Zr<sub>2</sub>PdAu<sub>3</sub> [P4mm]
functional: MACE-MPA-0 (machine-learned potential)
remark: without LO-TO splitting
highest-frequency Γ mode without LO–TO splitting: 185 cm^-1

CaLuSeS [P4mm]
functional: r²SCAN
remark: without LO-TO splitting
highest-frequency Γ mode without LO–TO splitting: 316 cm^-1

Rb<sub>4</sub>CsI<sub>5</sub> [Immm]
functional: PET-OMat-S+D3(BJ) (machine-learned potential)
remark: without LO-TO splitting
highest-frequency Γ mode without LO–TO splitting: 87 cm^-1

VMnGaC [P6<sub>3</sub>mc]
functional: MACE-MPA-0 (machine-learned potential)
remark: without LO-TO splitting
highest-frequency Γ mode without LO–TO splitting: 546 cm^-1

LaSc<sub>2</sub>ZnN [P4/mmm]
functional: r²SCAN
remark: without LO-TO splitting
highest-frequency Γ mode without LO–TO splitting: 410 cm^-1

Au<sub>2</sub>InSn [P4/mmm]
functional: GGA-PBEsol
remark: without LO-TO splitting
highest-frequency Γ mode without LO–TO splitting: 168 cm^-1

Fe<sub>5</sub>Ga<sub>7</sub> [I4mm]
functional: MACE-MPA-0 (machine-learned potential)
remark: without LO-TO splitting
highest-frequency Γ mode without LO–TO splitting: 310 cm^-1

C<sub>9</sub>H<sub>6</sub>FeO<sub>8</sub> [P-1], at 1.5 GPa
functional: rVV10
remark: without LO-TO splitting
highest-frequency Γ mode without LO–TO splitting: 3127 cm^-1

AgCu [P4/mmm]
functional: r²SCAN
remark: without LO-TO splitting
highest-frequency Γ mode without LO–TO splitting: 200 cm^-1

SnZn<sub>3</sub>S<sub>2</sub>Se<sub>2</sub> [Cmm2]
functional: GGA-PBEsol
remark: without LO-TO splitting
highest-frequency Γ mode without LO–TO splitting: 332 cm^-1

NbAg<sub>5</sub>Zn<sub>4</sub> [P4/mmm]
functional: GGA-PBEsol
remark: without LO-TO splitting
highest-frequency Γ mode without LO–TO splitting: 194 cm^-1

Hf3ZrO8 [Amm2]
functional: r²SCAN
remark: without LO-TO splitting
highest-frequency Γ mode without LO–TO splitting: 693 cm^-1

L21 InMnAu<sub>2</sub>
functional: GGA-PBEsol
remark: without LO-TO splitting
highest-frequency Γ mode without LO–TO splitting: 145 cm^-1

PbTa<sub>2</sub>O<sub>6</sub> [Pmma]
functional: MACE-MPA-0 (machine-learned potential)
remark: without LO-TO splitting
highest-frequency Γ mode without LO–TO splitting: 843 cm^-1

Pb<sub>2</sub>TiSnO<sub>6</sub> [Pmm2]
functional: MACE-MPA-0+D3(BJ) (machine-learned potential)
remark: without LO-TO splitting
highest-frequency Γ mode without LO–TO splitting: 694 cm^-1

Rh<sub>3</sub>Au [Pm-3m]
functional: r²SCAN
remark: without LO-TO splitting
highest-frequency Γ mode without LO–TO splitting: 207 cm^-1

C4H6I2N2Zn [Cmcm]
functional: rVV10
remark: without LO-TO splitting
highest-frequency Γ mode without LO–TO splitting: 3051 cm^-1

MgHfO<sub>3</sub> [P4mm]
functional: MACE-MPA-0 (machine-learned potential)
remark: doubtful: it relaxed to a cell whose proportions differ from the given one's by over 8%; without LO-TO splitting
highest-frequency Γ mode without LO–TO splitting: 692 cm^-1

PtPd<sub>2</sub>NiGe<sub>4</sub> [Pm]
functional: SOGGA
remark: without LO-TO splitting
highest-frequency Γ mode without LO–TO splitting: 267 cm^-1

AgCuCoSn [Pmmm]
functional: GGA-PBEsol
remark: without LO-TO splitting
highest-frequency Γ mode without LO–TO splitting: 218 cm^-1

In<sub>2</sub>PAs [P-4m2]
functional: PET-OMAD-S+D3(BJ) (machine-learned potential)
remark: without LO-TO splitting
highest-frequency Γ mode without LO–TO splitting: 311 cm^-1

C<sub>14</sub>H<sub>14</sub>N<sub>4</sub>O<sub>6</sub> [P-1], at 6 GPa
functional: r2SCAN+D3(BJ)
remark: without LO-TO splitting
highest-frequency Γ mode without LO–TO splitting: 3448 cm^-1

Ga2SeS [R3m]
functional: PET-OMat-S+D3(BJ) (machine-learned potential)
remark: without LO-TO splitting
highest-frequency Γ mode without LO–TO splitting: 328 cm^-1
measured: GaSe0.5S0.5 (alloy, layered hexagonal, P63/mmc): highest zone-centre phonon = 340 cm⁻¹ (Raman spectroscopy)

Fe<sub>2</sub>Mn [P-3m1]
functional: GGA-PBEsol
remark: without LO-TO splitting
highest-frequency Γ mode without LO–TO splitting: 290 cm^-1